Computed values

GaAl2N3 [Cmc21] was studied in LDA, where its atomic volume equals 10.5 Å^3/atom.
Within MACE-MPA-0 (machine-learned potential), W2MoSi6 [C2/m, #12] (biaxial ε∥ = -1%, (001) plane) is found to have an atomic volume of 13.3 Å^3/atom.
C15 HfMo2 was studied in PBE, where its atomic volume equals 18.1 Å^3/atom. When it is measured, the volume is 18.13 Å³/atom (diffraction).
Within r²SCAN+rVV10, ScInGeS [P3m1, #156] is found to have an atomic volume of 24.8 Å^3/atom.